{"formula": "Ca₂AuBi", "sg": "Fm-3m, No. 225", "xc": "DFT (r2SCAN)", "calculated band gap [eV]": 0.2}
{"formula": "KAuTe", "sg": "Pmma, No. 51", "experiment": "KAuTe (P63/mmc): volume = 30.36 Å³/atom (diffraction)", "xc": "rev-vdW-DF2", "V/N [Å³/atom]": 36}
{"formula": "Li2MgHfO4", "sg": "P2/m", "xc": "DFT (r2SCAN)", "magnetic moment [μB per atom]": 0.0}
{"formula": "vanadium ferrite (Fe₂VO₄)", "sg": "R3m, No. 160", "experiment": "Fe2VO4 (spinel, Fd-3m): saturation moment per atom = 0.103 μB (4.2 K)", "xc": "r2SCAN+U", "magnetic moment [μB per atom]": 0.7}
{"formula": "VW₂CrB₆", "sg": "Amm2, No. 38", "xc": "DFT (r2SCAN)", "bulk elastic modulus [GPa]": 300}
{"formula": "LiAuCl2", "sg": "P42/mcm", "xc": "DD-r2SCANH with spin-orbit coupling", "calculated band gap [eV]": 4.9}
{"formula": "LaRh₂Ga₂", "sg": "P4/nmm, No. 129", "xc": "r2SCAN+rVV10", "V/N [Å³/atom]": 19}
{"formula": "lithium iron silicate (Li₂FeSiO₄)", "sg": "P2₁/c, No. 14", "xc": "r2SCAN+U", "formation energy per atom [eV atom⁻¹]": -2.5}
{"formula": "Tl2Zn2Pt3S6", "sg": "R-3m", "xc": "hybrid DFT (HSE06)", "calculated band gap [eV]": 1.4}
{"formula": "LiVMoO₄", "sg": "Imma, No. 74", "xc": "DFT (r2SCAN)", "magnetic moment [μB per atom]": 0.0}
{"formula": "ZrIrSi", "sg": "Pnma, No. 62", "case": "compare: elements", "xc": "DFT (PBEsol)", "V0 (PBEsol) [Å³/atom]": 15.77, "PBEsol formation energy [eV atom⁻¹]": -1.176}
{"formula": "LaAuSb", "sg": "P63/mmc", "xc": "r2SCAN+rVV10", "magnetic moment [μB per atom]": 0.0}
{"formula": "Cs3Au3P2", "sg": "Cmce", "xc": "r2SCAN+rVV10", "D_calc [g cm⁻³]": 6.72, "energy relative to competing phases [meV/atom]": 13, "energy of cohesion [eV atom⁻¹]": 3.19}
{"formula": "Cs₃YF₆", "sg": "R-3c, No. 167", "xc": "hybrid DFT (HSE06)", "calculated band gap [eV]": 8.2}
{"formula": "Tl₂PbF₆", "sg": "P-3m1, No. 164", "xc": "hybrid DFT (HSE06)", "calculated band gap [eV]": 3.4}
{"formula": "BaCaFe4O8", "sg": "P-31m", "experiment": "volume = 13.93 Å³/atom (diffraction)", "xc": "DFT (r2SCAN)", "V/N [Å³/atom]": 14}